Computed values

With HSEsol, we obtain for cubic KNbO3 [Pm-3m, No. 221] a calculated direct gap Eg^dir of 3.56 eV.
With vdW-DF3-opt2, we obtain for Heusler Ru2MnSi a spin moment of manganese of 2.90 μ_B.
In the lab, Y3Al5O12 (Ia-3d) shows a formation enthalpy of -7177 kJ/mol (298 K, calorimetry). Calculations on YAG (Y3Al5O12) [Ia-3d, No. 230] with HSE06+D3 yield a formation enthalpy of -3.51 eV/atom.
As measured, Ni3S4 (Fd-3m) has a volume of 16.05 Å³/atom (diffraction). With AM05, we obtain for cubic Ni3S4 [Fd-3m, No. 227] a V/N of 14.4 Å3/atom.
Calculations on orthorhombic CsPbBr3 [Pnma, No. 62] with revPBE yield a formation enthalpy of -1.32 eV/atom.
Calculations on spinel CdIn2O4 [Fd-3m] with PBE+D3 yield a calculated band gap of 1.00 eV.
Calculations on hexagonal TaSi2 with r²SCAN+D3 yield a magnetic moment of 0.00 μ_B/atom.
In the lab, ReCl3 (R-3m) shows a volume of 26.13 Å³/atom (diffraction). Calculations on rhombohedral ReCl3 [R-3m, No. 166] with rev-vdW-DF2 yield a V/N of 25.7 Å3/atom.
Calculations on orthorhombic CaGa2O4 [Pna2_1, No. 33] with revPBE+D3 yield a formation enthalpy of -2.22 eV/atom.
With r²SCAN+rVV10, we obtain for monoclinic BaGa2Ge2O8 [P2_1/c, No. 14] a formation enthalpy of -2.25 eV/atom.
With AM05, we obtain for L12 LuPt3 [Pm-3m, No. 221] a magnetic moment of 0.00 μ_B/atom.
As measured, KClO4 (Pnma) has a refractive index of 1.471 (at 589 nm). With r²SCAN+D3, we obtain for orthorhombic KClO4 (remark: of the electrons alone, at long wavelengths) an index of refraction (n) of 1.49 and a n_max − n_min of 0.00400.
Experimentally, BeAl2O4 (Pnma) has a band gap of 9.0 eV (chrysoberyl, single crystal). With rVV10, we obtain for BeAl2O4 [Pnma] a calculated band gap of 5.97 eV.
As measured, EuO (Fm-3m) has a C11 of 192 GPa (78 K) and a C12 of 42.5 GPa (single crystal, 78 K, ultrasonic velocities). Calculations on EuO [Fm-3m] with PBE0 yield a polycrystalline shear modulus G of 61.9 GPa, a Young's modulus (isotropic average) of 152 GPa, an orientation-averaged Poisson's ratio of 0.230, an elastic stiffness constant C11 of 188 GPa, an elastic stiffness constant C12 of 46.7 GPa and an elastic stiffness constant C13 of 46.7 GPa.
Calculations on mullite-type Bi2Fe4O9 with vdW-DF2 yield a formation enthalpy of -1.53 eV/atom.
Experimentally, KVO3 (Pbcm) has a static permittivity of 9.5 (single crystal, along c). Calculations on orthorhombic KVO3 [Pbcm, No. 57] with r²SCAN+D3 yield a static k value of 11.0.
Calculations on bismuthinite (Bi2S3) [Pnma] with LDA (remark: without LO-TO splitting) yield a top zone-centre optical mode of 291 cm^-1.
In the lab, CsYHgSe3 (Cmcm) shows a band gap of 2.54 eV (orthorhombic, single crystal, (001) face, measured on (001) crystal face). With r²SCAN0, we obtain for orthorhombic CsYHgSe3 [Cmcm, No. 63] (on the r2SCAN+rVV10 structure) a calculated band gap of 3.25 eV.
Calculations on perovskite NdScO3 with revTPSS yield an elastic stiffness constant C33 of 280 GPa, an elastic stiffness constant C44 of 86.0 GPa and an elastic stiffness constant C66 of 102 GPa.
Measurements on KCoF3 (Pm-3m) find a volume of 13.49 Å³/atom (diffraction). With revTPSS, we obtain for perovskite KCoF3 [Pm-3m] a V/N of 13.6 Å3/atom.
Experiment gives MgAl2O4 (Fd-3m) a bulk modulus of 197.9 GPa (cubic). With HSE06, we obtain for MgAl2O4 spinel [Fd-3m] a B0 of 202 GPa.
In experiments on Ni2MnGa (Fm-3m), the formation enthalpy is -119.2 kJ/mol (298 K, direct reaction calorimetry). With BEEF-vdW, we obtain for Ni2MnGa [Fm-3m] a formation enthalpy of -0.31 eV/atom.
Measurements on EuTiO3 (Pm-3m) find a C44 of 116.3 GPa (cubic perovskite, single crystal, 288 K, resonant ultrasound spectroscopy). Calculations on perovskite EuTiO3 [Pm-3m, No. 221] with vdW-DF3-opt2 yield an elastic stiffness constant C33 of 356 GPa, an elastic stiffness constant C44 of 96.0 GPa and an elastic stiffness constant C66 of 96.0 GPa.
Calculations on corundum-type Mg4Ta2O9 [P-3c1, No. 165] (on the r2SCAN structure) with an optimally tuned hybrid with spin-orbit coupling yield a calculated direct gap Eg^dir of 7.09 eV.